First-principles data

With GGA-PBE, we obtain for a (110) slab of ordered SrSe₀.₅S₀.₅ in P4/mmm (9.3 Å thick film) a valence band maximum below the vacuum level of 4.55 eV. Calculations on a (001) slab of KNa₂SbS₄ in I-42m (7.8 Å thick film) with GGA-PBE (remark: doubtful: it includes the strain energy of another functional's geometry) yield a surface energy γ of 0.20 J/m^2. With TPSS, we obtain for a neutral vacancy on the O sublattice (site 6 of 6) in monoclinic WO₃ in P2₁/c (32-atom simulation cell) (remark: doubtful) a computed largest spacing between adjacent energy levels near the Fermi level of 0.864 eV. Measurements on undoped WO3 (P21/c) find a band gap of 2.76 eV. With GGA-PBE, we obtain for CdZrO₃ in R32 a relative permittivity ε_r (electronic contribution, averaged over directions) of 5.004, an orientationally averaged refractive index in the long-wavelength limit of 2.237 and a double refraction (n_e − n_o) of -0.072. Calculations on a substitutional S impurity at the P site in Ca₂SnPCl₃ in P4/mmm (1 in every 4 substituted) with GGA-PBEsol yield an average DOS within approximately ±0.4 eV of the Fermi level of 0.165 states/eV per atom. Calculations on a (110) slab of beta-Mg₂P₂O₇ (10.0 Å thick film) with GGA-PBEsol yield a mean nearest-neighbor separation of 1.626 Å, a vertical distance between the film's topmost and bottommost nuclei of 9.094 Å and a min. internuclear distance of 1.522 Å. Calculations on CdHg2S3 in Cmc21 with r²SCAN yield an E_form of -0.42 eV per atom. Calculations on a substitutional P impurity at the S site in ordered HgS₀.₅Te₀.₅ in P-4m2 (biaxial ε_∥ = -0.5% on (001), doping level 1/8) with GGA-PBE yield a cell parameter a of 4.461 Å, a cell length c of 6.332 Å, a ⟨d⟩ from the doped site to its 4 NNs of 2.505 Å and an atomic volume change ΔΩ/Ω_0 of -0.284 %. With LDA, we obtain for a substitutional Mo impurity at the vanadium site in Ti₃V₂Si₃ in P6₃/mcm (1 in every 8 substituted) a substitutional energy of 0.32 eV. Calculations on a 2D sheet of ordered W₀.₅Mo₀.₅Te₂ in Cm (2L) with rVV10 yield a computed band gap of 0.95 eV. Calculations on a neutral Nb-on-Ti antisite (next to 8 Si and 4 Ti) in NbTi3Si4 in Pmmm (32-atom cell) with r²SCAN yield a mean radial displacement of the defect's first coordination shell (positive outward) of 0.025 Å and a maximum change in position of a host atom of 0.045 Å. Calculations on a neutral H interstitial defect in Y₂O₃ in R-3c (30-atom simulation cell) with LDA yield a net spin magnetisation per cell of 1 μB and a max. atomic spin moment m_s of 0.350 μB. With optB86b-vdW, we obtain for W3CrMo2N6 in R3 (remark: doubtful: it includes the strain energy of another functional's geometry) an energy relative to the composition-weighted average of WMoN₂ and WCrN₂ in their R3 forms of 5.930 meV/atom. Calculations on a (001) slab of chlorargyrite (AgCl) (16.6 Å thick film) with GGA-PBEsol (remark: doubtful: it includes the strain energy of another functional's geometry) yield a surface energy γ of 0.23 J/m^2. With LDA, we obtain for CoNi2 in P-3m1 an E_form of 0.00 eV per atom. With GGA-PBEsol, we obtain for the (100) surface of Si2CGe in Pmn21 (5.1 Å film) a mean nearest-neighbor separation of 1.996 Å, a vertical distance between the film's topmost and bottommost nuclei of 4.669 Å and a min. internuclear distance of 1.820 Å. Calculations on SnPbGeSiO₈ in P2 with SevenNet-l3i5 (machine-learned potential) yield a volume of 10.9 Å^3/atom. Calculations on CaHCl in P63/mmc with GGA-PBE yield a volume of 17.4 Å^3/atom. In experiments on CaHCl (P4/nmm), the volume is 16.96 Å³/atom (diffraction). Calculations on a sheet of HfSeS in Cm (1 layer) with r²SCAN+D3(BJ) yield a valence band maximum below the vacuum level of 6.25 eV. With GGA-PBE, we obtain for a substitutional Bi impurity at the Ge site in GeSiN₂O in Cm (dopant: Bi, 16.7%) a cell parameter a of 5.687 Å, a length of lattice vector b of 9.317 Å, a cell length c of 5.083 Å, a ⟨d⟩ from the doped site to its 4 NNs of 2.179 Å and an atomic volume change ΔΩ/Ω_0 of 2.797 %. With LDA, we obtain for AlIn2GaO6 in R3 a computed band gap of 2.05 eV. With rev-vdW-DF2, we obtain for a neutral vacancy on the Ta sublattice in TaMoC₂ in P-6m2 (36-atom simulation cell) an average DOS within approximately ±0.4 eV of the Fermi level of 0.466 states/eV per atom. Calculations on a neutral vacancy on the Nb sublattice in Ta₂NbC₃ in P-3m1 (24-atom cell, chemical potentials of the pure elements) with GGA-PBE (remark: doubtful: it includes the strain energy of another functional's geometry) yield a ΔE_f of 4.26 eV. Calculations on a neutral vacancy on the Ge sublattice in GeSi₅ in P-1 (Si-rich case, periodic cell with 24 atoms) with r²SCAN (remark: doubtful: it includes the strain energy of another functional's geometry) yield a ΔE_f of 3.31 eV.